{"compound": "zinc-blende AlP", "space_group": "F-43m", "lab value": "band gap = 2.45 eV (300 K, indirect)", "method": "LDA", "computed E_gap [eV]": 1.5}
{"compound": "Ge2N4Si", "space_group": "Imma", "method": "PBE", "computed E_gap [eV]": 2.3}
{"compound": "tr3-CaSi2", "system": "(10-11) surface, slab thickness = 16.1 Å", "lab value": "bulk CaSi2 (3-layer polytype, R-3m): band gap = 0 eV (metallic, no gap)", "method": "revPBE", "computed E_gap [eV]": 0.0}
{"compound": "PdPt", "space_group": "P4/nmm", "method": "PBE", "computed E_gap [eV]": 0.0}
{"compound": "InO3Sc", "space_group": "R3c", "method": "HSE06", "computed E_gap [eV]": 4.4}
{"compound": "CdMgTe2", "space_group": "I-42d", "system": "(110) surface, slab thickness = 11.4 Å", "method": "PBE0@PBE", "computed E_gap [eV]": 3.3}
{"compound": "Pt2NiCd", "space_group": "C2/m", "system": "(010) surface, 5.5 Å film", "method": "r2SCAN", "computed E_gap [eV]": 0.0}
{"compound": "FeCo2Pt", "space_group": "Pmmm", "system": "(110) surface, 8.4 Å film", "method": "PBE", "computed E_gap [eV]": 0.0}
{"compound": "α′-Ag3In", "system": "(111) surface, slab thickness = 9.8 Å", "method": "r2SCAN+SOC", "computed E_gap [eV]": 0.0}
{"compound": "Ga2SeS", "space_group": "Pmn21", "system": "(100) surface, 7.5 Å film", "method": "HSE06@PBE", "computed E_gap [eV]": 2.1}
{"compound": "AlIn2GaAs2P2", "space_group": "Cmm2", "method": "GW (G₀W₀@PBE)", "computed E_gap [eV]": 1.3}
{"compound": "MoO4W", "space_group": "Cm", "system": "2D sheet, number of layers: 2", "method": "HSEsol", "computed E_gap [eV]": 1.6}